{"formula": "CaC2-type barium peroxide", "case": "at p = 5 GPa", "xc": "DFT-PBEsol", "unit cell dimension a [Å]": 3.707, "volumetric mass density [g/cm3]": 6.180, "mean nearest-neighbour (NN) spacing [Å]": 1.839, "minimum first-shell coordination distance d_min of O [Å]": 1.471, "distance from oxygen to the furthest atom in its first coordination sphere [Å]": 1.471, "volume strain εV [%]": -5.344, "experiment": "BaO2 (C11, I4/mmm) at ambient pressure: a = 3.806, c = 6.841 Å; BaO2 (tetragonal, I4/mmm) at ambient pressure: density 5.43 g/cm³"}
{"formula": "rock-salt calcium selenide", "case": "at p = 3 GPa", "xc": "DFT-PBEsol", "conduction-band effective mass [m₀]": 0.35}
{"formula": "SrCd2Sb2", "sg": "#164", "xc": "PET-OMAD-S (machine-learned potential)", "Voigt–Reuss–Hill shear modulus [GPa]": 16.15, "E_Hill [GPa]": 42.82, "elastic modulus C11 [GPa]": 77.98, "elastic modulus C12 [GPa]": 29.07, "elastic modulus C13 [GPa]": 24.94, "elastic modulus C33 [GPa]": 59.30}
{"formula": "AgMo3", "sg": "#221", "xc": "DFT-PBE", "DOS within ~0.2 eV of EF [states/eV per atom]": 0.602, "mean magnitude of the group velocity on the Fermi surface [10⁵ m/s]": 6.377}
{"formula": "NiCuAl", "sg": "I4mm", "xc": "DFT-PBEsol", "c-axis resistivity scaling figure of merit (ρ0λ) [10⁻¹⁶ Ω m²]": 7.762}
{"formula": "rutile zinc fluoride", "case": "biaxially strained by +2% in the (001) plane", "xc": "HSE06@PBE", "theoretical band gap [eV]": 6.0, "experiment": "unstrained ZnF2 (P42/mnm): band gap 7.0 eV"}
{"formula": "TiNb2CN2", "sg": "#187", "xc": "DFT-PBEsol", "remark": "doubtful", "intraband plasma frequency ωp (E ∥ c) [eV]": 3.768}
{"formula": "rock-salt sodium chloride", "sg": "#225", "case": "-0.8% axial strain in the [110] direction", "xc": "PBE+D3(BJ)", "theoretical minimum direct band gap [eV]": 5.088, "experiment": "unstrained NaCl (Fm-3m): band gap 8.5 eV"}